YCu2Si2 in I4/mmm; r2SCAN; phonon-limited resistivity at 300 K along the most conductive direction (r2SCAN): 9.28 μΩ·cm; resistivity anisotropy ρ_max/ρ_min (r2SCAN): 1.07; r2SCAN electron-phonon resistivity at 77 K in the Ziman approximation: 1.22 μΩ·cm; temperature coefficient of the phonon-limited resistivity at 300 K in r2SCAN: 0.388 % per K; r2SCAN Drude scattering time τ at 300 K: 19.4 fs; plasma energy ħω_p (r2SCAN): 5.10 eV
LiPd2Al in Fm-3m; r2SCAN; phonon-limited resistivity at 300 K along the most conductive direction (r2SCAN): 5.96 μΩ·cm; resistivity anisotropy ρ_max/ρ_min (r2SCAN): 1; resistivity due to phonon scattering at 77 K, calculated with Ziman's formula: 1.00 μΩ·cm; temperature coefficient of the phonon-limited resistivity at 300 K in r2SCAN: 0.37 % per K; r2SCAN Drude scattering time τ at 300 K: 15.2 fs; plasma energy ħω_p (r2SCAN): 7.36 eV
HfBeSi in P63/mmc; r2SCAN; phonon-limited resistivity at 300 K along the most conductive direction (r2SCAN): 12.52 μΩ·cm; resistivity anisotropy ρ_max/ρ_min (r2SCAN): 1.07; r2SCAN electron-phonon resistivity at 77 K in the Ziman approximation: 1.48 μΩ·cm; temperature coefficient of the phonon-limited resistivity at 300 K in r2SCAN: 0.42 % per K; r2SCAN Drude scattering time τ at 300 K: 47.4 fs; plasma energy ħω_p (r2SCAN): 2.81 eV
fluorite-type NiSi2; r2SCAN; phonon-limited resistivity at 300 K along the most conductive direction (r2SCAN): 11.69 μΩ·cm; resistivity anisotropy ρ_max/ρ_min (r2SCAN): 1; r2SCAN electron-phonon resistivity at 77 K in the Ziman approximation: 1.43 μΩ·cm; temperature coefficient of the phonon-limited resistivity at 300 K in r2SCAN: 0.39 % per K; r2SCAN Drude scattering time τ at 300 K: 14.6 fs; plasma energy ħω_p (r2SCAN): 5.36 eV [lab value: plasma energy = 4.6 eV]